Calculated properties

## Ag3Rh [#187], at the lattice parameters of Ru3Rh
PBE results
remark: doubtful
spin polarization around the Fermi energy: -24.68 %
maximum spin magnetic moment on a single atom: 0.258 Bohr magnetons

## NaSbF6 [#225], uniaxially strained by -1.5% along [111]
LDA results
average electron effective mass: 0.83 m₀

## In2BP3 [#119]
PBE+D3 results
second-order elastic constant C33: 154.3 GPa
second-order elastic constant C44: 44.90 GPa
Poisson's ratio from the Hill-averaged bulk and shear moduli: 0.290
empirically estimated Vickers hardness: 5.910 GPa
polycrystalline longitudinal elastic wave velocity v_l: 5.423 km/s
polycrystalline shear wave velocity: 2.950 km/s

## CuAu-ordered Ga0.5Al0.5N
PBEsol results
shear modulus (VRH average): 111.5 GPa
Hill Young's modulus E_H: 280.8 GPa
second-order elastic constant C11: 382.2 GPa
second-order elastic constant C12: 51.31 GPa
second-order elastic constant C13: 152.3 GPa

## α-AlF3 [R-3c], at 10 GPa
PET-MAD-S 1.6+D3(BJ) (machine-learned potential) results
average volume per atom: 9.0 Å³/atom
observed: AlF3 (R-3c) at ambient pressure: volume 10.90 Å³/atom (diffraction)

## body-centered tetragonal In
PET-OMAD-S (machine-learned potential) results
remark: doubtful: it relaxed to a cell whose proportions differ from the given one's by over 8%
second-order elastic constant C44: 13.24 GPa
Poisson's ratio from the Hill-averaged bulk and shear moduli: 0.436
polycrystalline longitudinal elastic wave velocity v_l: 2.574 km/s
polycrystalline shear wave velocity: 0.865 km/s
Debye temperature from elastic constants: 99.43 K
observed: C44 6.55 GPa (single crystal, 293 K), Poisson's ratio 0.455 (A6 (tetragonal)), longitudinal speed of sound 2460 m/s (tetragonal, 293 K), transverse speed of sound 710 m/s (A6 (tetragonal)), Debye temperature 109 K (0 K, calorimetric)

## Nb [Im-3m], at 4 GPa
r²SCAN results
average volume per atom: 17.6 Å³/atom
observed: Nb (Im-3m) at ambient pressure: volume 18.56 Å³/atom (diffraction)

## Ti2HfCN2 [I4/mmm]
WC results
near-Fermi-level density of states (DOS, window half-width ≈ 0.2 eV): 0.366 states/eV per atom